DFT-PBEsol gives LuNi₂ Laves phase (remark: doubtful) an atomic volume of 14.1 Å^3/atom. When LuNi2 (Fd-3m) is measured, the volume is 14.69 Å³/atom (diffraction). DFT (r2SCAN) gives trilithium nitride [Pm-3m, #221] an atomic volume of 14.4 Å^3/atom. In experiments on Li3N (P6/mmm), the volume is 11.36 Å³/atom (diffraction).